DFT results

When TiTaAl6 (Cmmm, no. 65) is calculated with DFT (LDA), the a is 5.360 Å, the unit cell dimension b is 8.499 Å and the length of lattice vector c is 5.362 Å. When D03 Cu3Al is calculated with DFT-PBE, the a is 5.854 Å, the ρ_calc is 7.205 g/cm^3, the mean nearest-neighbour (NN) spacing is 2.535 Å and the shortest nearest-neighbor distance is 2.535 Å. Measurements on it find a = 5.832 Å (Fe3Al type (D0_3)). We ran DFT-PBEsol on Li2BrI (P3m1) and found that its a is 4.343 Å and its length of lattice vector c is 6.961 Å. We ran DFT-PBEsol on Ga2SeS (Pmn2_1, no. 31) and found that its a is 3.761 Å, its unit cell dimension b is 9.883 Å, its length of lattice vector c is 4.548 Å, its ρ_calc is 4.921 g/cm^3, its mean nearest-neighbour (NN) spacing is 2.410 Å and its shortest nearest-neighbor distance is 2.347 Å. When γ-zirconium monohydride (P4_2/mmc, no. 131) is calculated with DFT-PBEsol, the a is 3.188 Å and the length of lattice vector c is 4.997 Å. As measured, it has a = 3.243, c = 4.948 Å (diffraction). We ran DFT-PBEsol on Lu2Pd2In (P4/mbm) and found that its a is 7.547 Å and its length of lattice vector c is 3.574 Å. When Ge at the Si position (site 3 of 4) in Pt3PdSi4 (Pm, no. 6) (1-in-16 replacement) is calculated with DFT-PBEsol, the a is 5.576 Å, the unit cell dimension b is 3.588 Å, the length of lattice vector c is 5.954 Å, the average distance from the dopant site to its 8 nearest neighbors is 2.643 Å and the ΔV_atom/V_atom is 0.598 %. When SnGe (P6_3mc, no. 186) is calculated with DFT-PBEsol, the a is 4.309 Å and the length of lattice vector c is 7.090 Å. We ran DFT-PBEsol on Bi substituting for Ge in GeSi5 (C2/m) (1 in 6) and found that its a is 6.736 Å, its unit cell dimension b is 11.65 Å, its length of lattice vector c is 6.379 Å, its average distance from the dopant site to its 4 nearest neighbors is 2.654 Å and its ΔV_atom/V_atom is 1.625 %. When schafarzikite-type NiSb2O4 is calculated with DFT-PBE (remark: not the ground state), the a is 8.466 Å and the length of lattice vector c is 6.081 Å. In experiments on it, a = 8.35, c = 5.91 Å (Pb3O4 type). We ran DFT-PBEsol on HfTiO4 (hafnium titanate) (C2/m, no. 12) and found that its a is 10.77 Å, its unit cell dimension b is 3.885 Å, its length of lattice vector c is 7.753 Å, its ρ_calc is 6.377 g/cm^3, its mean nearest-neighbour (NN) spacing is 1.961 Å and its cell angle beta (conventional cell) is 111.2 degrees. In experiments on HfTiO4 (Pbcn), the density is 7.21 g/cm³. When Ge substituting for Ga in GaAlS3 (C2/m) (16.7% Ge) is calculated with DFT-PBE, the a is 15.57 Å, the unit cell dimension b is 3.646 Å, the length of lattice vector c is 7.137 Å, the average distance from the dopant site to its 4 nearest neighbors is 2.395 Å and the ΔV_atom/V_atom is 0.836 %.